Simulation summary

formula & space group & theory & result & experiment \\
\hline
MgZn2BeS4 & I-42m & r²SCANh & calculated least direct gap 4.24 eV; density 3.22 g/cm³; energy above competing phases 30 meV/atom & - \\
Al2GeTe & I-42d & HSE06 & calculated least direct gap 1.64 eV; density 3.94 g/cm³; energy above competing phases -1 meV/atom & - \\
Sc4MgLi2Si8O24 & C2/m & HSE06 & calculated least direct gap 6.58 eV & - \\
BiC2H2TeCl & P3 & HSE06 & calculated least direct gap 0.46 eV & - \\
InMnRb6O6 & P2_1 & r²SCANh & calculated least direct gap 2.21 eV; calculated band gap with spin-orbit coupling 2.20 eV; density 4.36 g/cm³; energy above competing phases 16 meV/atom & - \\
Ni3ZnO4 & Pm-3m & r²SCAN+U & calculated least direct gap 2.45 eV & - \\
c-hafnium(IV) nitride & - & HSE06 & calculated least direct gap 1.95 eV; calculated band gap with spin-orbit coupling 1.83 eV; density 13.08 g/cm³; energy above competing phases 84 meV/atom & band gap 1.8 eV (at an unstated temperature, by x-ray absorption and emission), band gap 1.8 eV (cubic (c-Hf3N4)), density 13.06 g/cm³ (cubic (c-Hf3N4)) \\
AcBr3 (actinium bromide) & R-3c & HSE06 & calculated least direct gap 5.79 eV & - \\